Crystal  Symmetry  System  Method  Remark  Volume [Å³ per atom]  measured
magnesium zirconium lead oxide (Mg2ZrPbO6)  No. 146  +1% equibiaxial strain in (0001)  DFT-PBEsol  -  11.9  -
scandium tantalum niobium oxide (Sc2TaNbO8)  No. 30  +2.4% equibiaxial strain in (001)  MACE-MPA-0 (machine-learned potential)  -  12.2  -
niobium selenide (Nb2Se3)  No. 11  +2.4% equibiaxial strain in (100)  DFT-PBEsol  -  20.0  unstrained Nb2Se3 (P21/m): volume 20.02 Å³/atom (diffraction)
Lu-Zn-Ni compound Lu2ZnNi2  No. 71  uniaxially strained by -1.5% along [100]  DFT-PBEsol  -  16.7  -
CO2-III  -  uniaxially strained by -1.2% along [100]  HSE06+D3  -  15.1  unstrained CO2 (Pa-3): volume 14.82 Å³/atom (150 K, diffraction)
Ce-Y-Ni-Bi compound CeYNi2Bi2  No. 115  -  PET-OMat-S (machine-learned potential)  -  23.4  -
Nb-Rh compound Nb2Rh3  No. 71  -  PET-MAD-S 1.6 (machine-learned potential)  -  15.4  -
TaAl2  P6422  -  DFT-PBEsol  -  16.5  -
lead cadmium mercury selenide (Pb2Cd2HgSe5)  No. 8  -  hybrid DFT (HSE06)  -  32.7  -
La2OS2  No. 129  -  r2SCAN+D3(BJ)  -  24.0  -
Cd2Mg6S5Te3  No. 156  -0.5% equibiaxial strain in (0001)  SevenNet-0 (machine-learned potential)  -  27.5  -
indium aluminum antimonide (In3AlSb4)  No. 8  -  DFT-PBEsol  -  33.2  -
TiP2O6F2  No. 147  -  rev-vdW-DF2  -  13.1  -
Cr-Sn compound CrSn2  No. 70  -  DFT-PBEsol  -  18.6  volume 19.60 Å³/atom (diffraction)
Zn2Cd2S2SeTe  C2  -  DFT-PBEsol  -  24.7  -
scandium rhodium ruthenium germanide (Sc3RhRu2Ge3)  No. 38  -  DFT-PBEsol  -  15.9  -
C6H8O4  P1  -  PET-MAD-S 1.6+D3(BJ) (machine-learned potential)  -  8.8  volume 9.21 Å³/atom (293 K, diffraction)
B4Al3Sb4As3  No. 44  -  DFT-PBEsol  -  20.0  -
tetragonal SrCuO2  -  -  DFT-PBEsol  -  12.9  -
Pb3SnS4  P4/mmm  P4/mmm order  MACE-MPA-0 (machine-learned potential)  -  26.7  -
Cu4Zr2Te5S  No. 8  +3% equibiaxial strain in (001)  hybrid DFT (HSE06)  -  25.5  -
Pb4S2SeTe  No. 160  R3m ordered phase, 10% dissimilar pairs  SevenNet-0 (machine-learned potential)  -  29.8  -
Al-Ni-Cu compound AlNi2Cu5  No. 12  under 10 GPa pressure  DFT-PBEsol  -  10.8  -
La6SbPO6  Cm  -  hybrid DFT (HSE06)  -  21.3  -
Pt7Cu  Fm-3m  -  DFT-PBEsol  -  14.6  volume 14.77 Å³/atom (diffraction)
Ce-Zn-In compound CeZnIn  No. 194  +1.5% equibiaxial strain in (11-20)  hybrid DFT (HSE06)  doubtful  24.9  -
Au7Ni  I4/mmm  -  BEEF-vdW  -  17.7  -
Ti-Nb-Pd compound TiNbPd8  No. 83  under 2 GPa pressure  PET-MAD-S 1.6 (machine-learned potential)  -  15.0  -
Mo-W-Ir-Ni compound MoW5Ir4Ni2  No. 8  +1.2% equibiaxial strain in (001)  PET-OMAD-S (machine-learned potential)  -  14.5  -
Ag-Cu-In compound Ag2CuIn2  No. 12  +3% equibiaxial strain in (010)  DFT-PBEsol  -  18.6  -
Ag3CuSe2  R32  -0.5% biaxial strain in the (11-20) plane  vdW-DF-C09  -  20.9  -
SiClF3  No. 36  under 4 GPa pressure  DFT (LDA)  -  13.6  -